Simulation summary

| crystal | symmetry | system | expt. | method | remark | result |
|---|---|---|---|---|---|---|
| LaLi2Se4Y | P2/m, monoclinic | - | - | r²SCAN+D3(BJ) | - | hole effective mass (harmonic mean over directions) 0.795 m₀ |
| Ba2AlTaO6 | Fm-3m | - | - | PET-OMAD-S (machine-learned potential) | - | isotropic Poisson ratio (VRH) 0.258; vL (polycrystal) 6.243 km s⁻¹; transverse acoustic velocity vT in polycrystalline form 3.566 km s⁻¹; Debye temperature (elastic) 507.6 K |
| CCrTa | P3m1, trigonal | - | - | GGA-PBEsol | - | V/N 12 Å³ per atom |
| MoO12Y6 | R-3, rhombohedral | shear strain of +3% between the [11-20] and [1-100] directions | - | PET-OMAD-S+D3(BJ) (machine-learned potential) | - | ΔE vs. the undeformed cell 2.432 meV per atom; τ_shear 1.966 GPa |
| Hf2RhAu3 | P4mm | - | - | GGA-PBEsol | - | incompressibility 186 GPa |
| SrCo3Ga2 | P6/mmm | - | - | r²SCAN | doubtful | elastic stiffness constant C11 103.7 GPa; elastic stiffness constant C12 36.44 GPa; elastic stiffness constant C13 106.7 GPa; elastic stiffness constant C33 1.34 GPa; elastic stiffness constant C44 71.80 GPa |
| RbLi2P | R-3m | - | - | MN15-L | - | hole effective mass (harmonic mean over directions) 0.556 m₀ |
| LaHg3Al | I4mm | +0.5% biaxial strain in the (001) plane | - | HSEsol | - | theoretical Eg 0.0 eV |
| CuInZnZr | F-43m, cubic | - | - | PET-MAD-S 1.6 (machine-learned potential) | - | V/N 17 Å³ per atom |
| Cl8InK2Tl | I-4, tetragonal | at p = 2 GPa | - | GGA-PBEsol | - | V/N 27 Å³ per atom |
| HfSSe | P3m1, trigonal | -4.5% (0001) biaxial strain, out-of-plane dimension fixed | - | GW (G0W0@r²SCAN) | - | theoretical minimum vertical band gap 2.010 eV |
| AuCuSn | I4/mmm, tetragonal | ε_[110] = +3%, uniaxial | - | r²SCAN | - | N(E) within ~0.2 eV of EF 0.292 states/eV per atom; ΔE vs. the undeformed cell 2.942 meV per atom; uniaxial normal stress (compression negative) 1.659 GPa |
| beryllium selenide | P4/nmm, tetragonal | ε_[100] = +0.5%, uniaxial | - | rVV10 | - | ΔE vs. the undeformed cell 0.161 meV per atom; uniaxial normal stress (compression negative) 0.583 GPa |
| Ag2Cl3Na | I4/mmm, tetragonal | - | - | HSE | without LO-TO splitting | top zone-centre optical mode 170 cm⁻¹ |
| CsKPbF6 | P3m1 | - | - | r²SCAN | - | one-third of the trace of the high-frequency dielectric tensor 2.275; directionally averaged long-wavelength refractive index 1.508; double refraction (ne − no) -0.021 |
| NbSe4Y | C2/c, monoclinic | +2% (010) biaxial strain, out-of-plane dimension fixed | - | GGA-PBEsol | - | N(E) within ~0.4 eV of EF 0.161 states/eV per atom; ΔE vs. the undeformed cell 9.285 meV per atom; mean in-plane normal stress in the tension-positive convention 2.992 GPa |
| InPd3 | Pm-3m, cubic | - | - | LDA | - | N(E) within ~0.2 eV of EF 0.809 states/eV per atom; ⟨vF⟩ 3.594 10⁵ m/s |
| Na3PTe4 | I-43m, cubic | - | - | TPSSh | - | theoretical minimum vertical band gap 0.379 eV |
| CaCuGe2Mn | I-4m2, tetragonal | - | - | GGA-PBEsol | - | incompressibility 81 GPa |
| CaMgPSbSr | Cmc2_1, orthorhombic | - | - | r²SCAN | - | a-axis length 4.425 angstrom; unit-cell parameter b 16.86 angstrom; c lattice constant 7.693 angstrom; calculated density 3.527 g/cm^3; mean NN distance 2.804 angstrom; average distance d_avg from Sb to the 8 nearest atoms 3.191 angstrom |
| AsSZn | Pmn2_1, orthorhombic | - | - | LDA | - | V/N 18 Å³ per atom |
| Na4Br3I | I-42m | - | - | r²SCAN | - | effective mass of electrons 0.40 m₀ |
| AgCuLaSr | F-43m, cubic | - | - | WC | - | N(E) within ~0.2 eV of EF 0.799 states/eV per atom; ⟨vF⟩ 3.995 10⁵ m/s |
| HfPtRh | P6_3/mmc, hexagonal | - | - | r²SCAN | - | N(E) within ~0.2 eV of EF 0.557 states/eV per atom; ħω_p (directional average) 3.846 eV; basal-plane Drude plasma energy ħω_p 3.666 eV; c-axis unscreened plasma energy 4.182 eV; orientationally averaged ρλ figure of merit 14.57 10⁻¹⁶ Ω m²; resistivity–mean free path product in the basal plane 18.26 10⁻¹⁶ Ω m² |
| Rb5H4Cl | Immm | - | - | HSE | - | incompressibility 12 GPa |
| AlB2P3 | P3m1, trigonal | ε_[0001] = -1.5%, uniaxial | - | LDA | - | V/N 14 Å³ per atom |
| Cs2S3Si | C2/m, monoclinic | ε_[010] = -1.5%, uniaxial | - | SCAN0 | - | theoretical minimum vertical band gap 5.009 eV |
| K2Li2SeTe | P4mm | -2.4% uniaxial strain along [110] | - | HISS | - | lowest zone-center optical phonon frequency (negative if imaginary) 80.06 cm⁻¹ |
| MgCu2GeSe4 | I-42m | +3% uniaxial strain along [001] | - | evGW0@r²SCAN | - | theoretical Eg 0.8 eV |
| LT-zirconium molybdate | - | ε_[001] = +1%, uniaxial | unstrained ZrMo2O8 (Pmn21): volume 17.87 Å³/atom (diffraction) | r²SCAN | - | V/N 18 Å³ per atom |
| ZrFePt2 | C2/m | - | - | PET-OMat-S (machine-learned potential) | - | V/N 16 Å³ per atom |
| rock-salt cesium fluoride | Fm-3m, cubic | ε_[001] = +1.6%, uniaxial | - | GGA-PBEsol | - | hole effective mass (harmonic mean over directions) 1.799 m₀; ΔE vs. the undeformed cell 0.583 meV per atom; uniaxial normal stress (compression negative) 0.621 GPa |